With HSE06, we obtain for ordered Sn0.75Ge0.25O2 (Cmmm) a calculated lowest direct bandgap of 2.260 eV.
With WC, we obtain for BeZn3O4 (I-42m) an E_f of -1.84 eV/atom.
Calculations on Ge2Sc2Te5 (Cm) with HSE06 yield a calculated lowest direct bandgap of 1.743 eV.
With PBEsol, we obtain for Cs4HfGeCl12 (R-3m) an E_f of -1.80 eV/atom.
With PBEsol, we obtain for cubic trihafnium tetranitride (I-43d) an atomic volume of 10.4 Å3/atom. In the lab, Hf3N4 (I-43d) shows a volume of 10.75 Å³/atom (diffraction).
With PBE+D3(BJ), we obtain for Mg2AsBr (P3m1) a density ρ of 3.262 g/cm^3, a mean nearest-neighbour (NN) spacing of 2.584 Å, a lattice parameter a of 4.241 Å, a length of lattice vector c of 19.95 Å and a mean radius of the first coordination shell around the magnesium site of 2.610 Å.
Calculations on ordered InSe0.75S0.25 (P-3m1) (P-3m1 order with 17% unlike pairs) with PBEsol+D3 (remark: doubtful: it includes the strain energy of another functional's geometry) yield an E_f of -0.51 eV/atom.
Calculations on a sheet of MoTe2 (+6% biaxial strain in its plane) with PW91 yield a strain-induced change in total energy of 74.43 meV/atom and an avg. in-plane σ_2D (tension > 0) of 4.929 N/m.
Calculations on SnGeSi4 (Cm) with GFN1-xTB (tight binding) yield an atomic volume of 25.7 Å3/atom.
Calculations on Ge9Si2C5 (Pm) (at 12 GPa) with PBEsol yield an atomic volume of 13.3 Å3/atom.
With PBEsol, we obtain for YSc2In2N5 (Imm2) (+2% biaxial strain in the (001) plane, other dimensions held) an electron band mass of 0.28 m₀.
With PET-OMat-S (machine-learned potential), we obtain for MgCoO2 (P3m1) (remark: not the ground state) a c44 of 36.96 GPa.
With PBEsol, we obtain for HfZrW2Mo2 (Imm2) a lattice parameter a of 5.306 Å, a b-axis lattice constant of 5.356 Å, a length of lattice vector c of 7.538 Å, a density ρ of 12.86 g/cm^3 and a mean nearest-neighbour (NN) spacing of 2.812 Å.
With PET-OMAD-S (machine-learned potential), we obtain for Pb4HfZrSn2O12 (Amm2) (+1% biaxial strain in the (100) plane) an atomic volume of 14.2 Å3/atom.
Calculations on NiAg (Cmmm) with PBE yield a net magnetization of 0.20 μB/atom.
With PET-OMat-S (machine-learned potential), we obtain for ordered SnSe0.5Te0.5 (C2/m) (remark: doubtful: it includes the strain energy of another functional's geometry) an E_f of -0.34 eV/atom.
Calculations on GaAl2Sb3 (Cc) with PET-OMAD-S (machine-learned potential) yield an E_f of -0.12 eV/atom.
With PBE, we obtain for Sr2CrReO6 (strontium chromium rhenium oxide) (Fm-3m) (+0.5% biaxial strain in the (001) plane) (remark: doubtful) a net magnetization of 0.10 μB/atom. In experiments on Sr2CrReO6 (Fm-3m), the saturation moment per atom is 0.129 μB (film, magnetometry).
With GW (G0W0@PBE), we obtain for ordered Hf0.5Zr0.5O2 (P-4m2) (+1.6% biaxial strain in the (110) plane, other dimensions held) a calculated energy band gap of 5.85 eV.
With PBE, we obtain for AlAs (aluminium arsenide) (+4.5% uniaxial strain along [001]) a static dielectric constant κ of 12.0. When unstrained AlAs (zincblende, F-43m) is measured, the static permittivity is 10.1 (298 K).
With PBE, we obtain for Li2TaNbO6 (R-3) a calculated energy band gap of 2.79 eV.
With PBE, we obtain for TaNbN2 (Cm) an E_f of -1.17 eV/atom.
With PBE, we obtain for Ni4InGe (P-6m2) a DOS within ~0.2 eV of E_F of 0.624 states/eV per atom.
With PBEsol, we obtain for Ba8Sb4OH2 (I4/mmm) a harmonic average of the effective mass of holes over crystal directions of 0.249 m₀.
With EAM (force field), we obtain for NiFe (R-3m) (+0.8% biaxial strain in the (0001) plane) a strain-induced change in total energy of 1.582 meV/atom and a mean in-plane stress (negative in compression) of 2.890 GPa.
With LDA, we obtain for HgBa2CuO4 (P4/mmm) (+3% biaxial strain in the (001) plane, other dimensions held) a mean nearest-neighbour (NN) spacing of 2.142 Å, a minimum first-shell distance around O of 1.958 Å and a longest O–neighbour distance in the first coordination sphere of 1.962 Å.
Calculations on MgH2 (magnesium dihydride) (Pnma) with r²SCAN yield an atomic volume of 8.1 Å3/atom. In experiments on MgH2 (P42/mnm), the volume is 10.27 Å³/atom (diffraction).
Calculations on NaCl-type yttrium monoarsenide with PBEsol yield a compression modulus of 85 GPa.
With PET-MAD-S 1.6 (machine-learned potential), we obtain for Na2Nb3S6 (R32) (+1% uniaxial strain along [0001]) an atomic volume of 19.8 Å3/atom.
With LDA, we obtain for La2NiAlO6 (P4/mmm) a calculated energy band gap of 0.00 eV.
Calculations on ordered PdSe0.5S1.5 (Pc) (-0.8% biaxial strain in the (001) plane) with PBE yield a calculated energy band gap of 0.00 eV.
With PBE0, we obtain for Pb2GeSe3 (P-3m1) a calculated lowest direct bandgap of 0.920 eV.